First-principles data

## In2AlP3 in I-4m2
hybrid DFT (HSE06) results
theoretical smallest direct gap: 2.185 eV

## magnesium germanium nitride in R-3m, uniaxial ε_[0001] = +1.6%, ε⊥ = 0
DFT (PBE) results
theoretical smallest direct gap: 2.504 eV
observed: MgGeN2 (Pna21): band gap 4.28 eV (film, optical transmittance)

## indium monoantimonide, in the unit cell of GaSb
DFT (PBE) results
theoretical smallest direct gap: 0.555 eV
observed: unstrained InSb (zincblende, F-43m): band gap 0.17 eV (300 K)

## GaInN2 in P3m1
HSE06@PBE results
theoretical smallest direct gap: 1.244 eV
observed: In0.5Ga0.5N (alloy, wurtzite, P63mc): band gap 1.75 eV (film, 295 K, optical absorption)

## AlGa2InAs4 in P-4m2
HSE06@PBE results
theoretical smallest direct gap: 1.153 eV

## B2NP in P3m1, +3.6% shear deformation between [11-20] and [1-100]
RPBE results
theoretical smallest direct gap: 0.548 eV

## 2H-carborundum in P63mc
DFT (PBE) results
theoretical smallest direct gap: 3.942 eV
observed: SiC (cubic, F-43m): smallest direct gap 6.0 eV (300 K)

## YRbS2 in R-3m, -2% (0001) biaxial strain
revPBE results
theoretical smallest direct gap: 2.870 eV

## AlGa2ScN4 in P-4m2
DFT (r2SCAN) results
theoretical smallest direct gap: 3.103 eV

## burnt lime, pressure: 10 GPa
PBE0 results
theoretical smallest direct gap: 6.842 eV
observed: CaO (NaCl type, Fm-3m) at ambient pressure: smallest direct gap 6.88 eV (single crystal, 2 K, direct gap at X point)

## cubic boron nitride, -0.5% (001) biaxial strain
GW (G0W0 from PBE) results
theoretical smallest direct gap: 11.06 eV
observed: BN (hexagonal (layered), P63/mmc): smallest direct gap 6.42 eV (film, 300 K, photocurrent excitation spectroscopy)

## cubic BaF2 in Fm-3m, at 10 GPa
DFT (PBEsol) results
theoretical smallest direct gap: 7.407 eV
observed: BaF2 (Fm-3m) at ambient pressure: smallest direct gap 11.0 eV (far-UV reflectance)

## CdZnTe2 in P-4m2
PBEsol0 results
theoretical smallest direct gap: 2.311 eV

## ordered InP0.75As0.25 in R3m
DFT (PBEsol) results
theoretical smallest direct gap: 0.205 eV

## YScIn2N4 in P4mm
DFT (PBE) results
theoretical smallest direct gap: 0.671 eV

## zinc blende aluminum monophosphide, +1% (001) biaxial strain
B3LYP results
theoretical smallest direct gap: 4.641 eV
observed: unstrained AlP (F-43m): smallest direct gap 3.62 eV (experimental value from Madelung's handbook)